{"formula": "HfScY2P4", "sg": "P2/m, #10", "xc": "DFT (r2SCAN)", "volume [Å³/atom]": 20.4}
{"formula": "potassium dihydrogen phosphate", "sg": "Cc, #9", "xc": "DFT (r2SCAN)", "volume [Å³/atom]": 12.2, "measured": "KH2PO4 (Fdd2): volume 11.85 Å³/atom (diffraction)"}
{"formula": "Ca2Li2Si5O13", "sg": "P-1, #2", "xc": "DFT (r2SCAN)", "volume [Å³/atom]": 12.2}
{"formula": "CaNiCuGe2", "sg": "I-4m2", "xc": "DFT (r2SCAN)", "volume [Å³/atom]": 16.8}
{"formula": "RaCr2P4O14", "sg": "P-1, #2", "xc": "r2SCAN+U", "volume [Å³/atom]": 13.5}
{"formula": "AuRb4H2F", "sg": "P2/m, #10", "xc": "r2SCAN+rVV10", "volume [Å³/atom]": 28.6}
{"formula": "AlY", "sg": "Pbcm, #57", "xc": "DFT (r2SCAN)", "volume [Å³/atom]": 23.5}
{"formula": "Cs4PuCl6", "sg": "Cmce", "xc": "r2SCAN+U", "volume [Å³/atom]": 38.6}